First-principles data

When GaTiZnZr (space group I-4m2, #119) is calculated with PET-MAD-S 1.6 (machine-learned potential), the ΔE$_f$ is -0.41 eV/atom. In the lab, LuO4Ta (P2/c) shows a volume of 11.92 Å³/atom (diffraction). We ran optB88-vdW on M'-LuO$_4$Ta (space group P2/c, #13) and found that its average volume per atom is 12.1 Å³ per atom. When Ag$_2$AuMnS$_4$ (space group I-42m, #121) ((001) biaxial strain, ε = -0.5%) is calculated with DFT-r2SCAN, the perpendicular strain ε$_⊥$ along the (001) normal is 0.900 %. We ran DFT-HSE06 on ReB2-type B$_2$Ru (+2% strain along [0001], no Poisson relaxation) (remark: doubtful) and found that its near-Fermi-level density of states (DOS, window half-width ≈ 0.2 eV) is 0.223 states/eV per atom. When GeLi$_2$N$_2$O$_2$Zr (space group Pmm2, #25) is calculated with DFT-PBEsol (remark: doubtful), the hole effective mass (harmonic mean over directions) is 0.758 m0. When AlInMgS$_4$ (space group P222, #16) is calculated with AM05 (remark: doubtful: it includes the strain energy of another functional's geometry), the ΔE$_f$ is -0.92 eV/atom. We ran DFT-PBEsol on AgCl$_6$LuRb$_2$ (space group Fm-3m, #225) and found that its frequency of the lowest Γ-point optical mode (negative values denote imaginary frequencies) is -48.13 1/cm. When Hf2Ag (space group I4/mmm) is calculated with DFT-r2SCAN, the near-Fermi-level density of states (DOS, window half-width ≈ 0.2 eV) is 0.363 states/eV per atom, the avg. Fermi velocity v$_F$ is 5.028 10⁵ m/s, the free-carrier plasma energy averaged over all directions is 3.656 eV, the ω$_p$ (basal plane) is 3.764 eV, the ω$_p$ ∥ c is 3.428 eV and the ρ × λ (directional average) is 21.14 10⁻¹⁶ Ω m². When Ir$_2$RhTa$_3$Zr$_6$ (space group Cmmm, #65) is calculated with DFT-r2SCAN, the average volume per atom is 19.0 Å³ per atom. We ran Stillinger-Weber (force field) on sphalerite TeZn (uniaxially strained by -1.2% along [110]) and found that its energy relative to the unstrained structure is 0.692 meV atom⁻¹ and its σ (uniaxial, tension positive) is -0.670 GPa. When ordered Rb$_{0.5}$K$_{0.5}$AuSe$_{0.5}$S$_{0.5}$ (space group Amm2, #38) (+1% equibiaxial strain in (001), other strain components zero) is calculated with DFT-r2SCAN, the energy relative to the unstrained structure is 0.668 meV atom⁻¹ and the average in-plane stress (σ$_{xx}$ + σ$_{yy}$)/2 (tensile > 0) is 0.340 GPa. When Al$_4$As$_3$In$_2$P$_3$ (space group P3m1, #156) (+2% equibiaxial strain in (0001), other strain components zero) is calculated with DFT-PBEsol (remark: without LO-TO splitting), the highest-frequency Γ mode without LO–TO splitting is 434 1/cm. When PbPt$_3$ (space group Pm-3m, #221) (in the Pt$_3$Al lattice) is calculated with HISS+SOC, the theoretical electronic band gap is 0.00 eV. We ran vdW-DF-cx on AgCo7 (space group P4/mmm) (remark: doubtful: it includes the strain energy of another functional's geometry) and found that its ΔE$_f$ is 0.16 eV/atom. We ran mTASK on MgZn4O5 (space group I-4) and found that its hole effective mass (harmonic mean over directions) is 0.870 m0. We ran DFT (LDA) on Cd$_2$O$_4$Sn (space group C2/m, #12) and found that its hole effective mass (harmonic mean over directions) is 1.446 m0.